First-principles data

When monoclinic Mn2V2Se3S3 (space group Pm, no. 6) (lattice parameters set to Co2V2Se3S3 values) is calculated with PBEsol, the magnetic moment is 0.46 μB/atom.

We ran r2SCAN on trigonal BaSi2 (space group P-3m1) (-3% uniaxial strain along [1-100]) and found that its volume is 25.2 Å³/atom. In experiments on unstrained BaSi2 (P-3m1), the volume is 25.20 Å³/atom (diffraction).

When GaInS2 (space group R-3m) is calculated with PET-MAD-S 1.6 (machine-learned potential), the volume is 20.7 Å³/atom.

When monoclinic HfCrIr2 (space group P2/m, no. 10) is calculated with PET-OMat-S (machine-learned potential), the volume is 15.4 Å³/atom.

We ran SevenNet-0 (machine-learned potential) on Mg2GeSe4 (space group Fd-3m) (remark: without LO-TO splitting) and found that its highest zone-center phonon is 257 cm-1.

We ran r2SCAN on H4NiNBr3 (space group P63) and found that its largest spin moment on one atom is 1.520 μB.

When rhombohedral Pt2AgIn4 (space group R-3m, no. 166) (lattice parameters set to Ni2AgIn4 values) is calculated with LDA, the density of states within about 0.2 eV of the Fermi level is 0.381 states/eV per atom.

We ran PET-OMat-S (machine-learned potential) on Pd3Fe (space group P63/mmc) and found that its volume is 14.7 Å³/atom.

We ran r2SCAN on In4P3As (space group R3m) and found that its calculated smallest direct gap is 0.676 eV.

When monoclinic Ge4SeTe3 (space group Cm, no. 8) is calculated with PET-MAD-S 1.6 (machine-learned potential), the lowest optical phonon at the zone centre (negative if imaginary) is 61.42 cm⁻¹.

We ran HSE06 on rhombohedral Nb4W2AgCu (space group R-3m, no. 166) and found that its calculated band gap is 0.00 eV.

We ran LDA on cubic CsKNaYCl6 (space group F-43m, no. 216) (remark: doubtful) and found that its hole mass (harmonic mean over directions) is 1.521 m_e.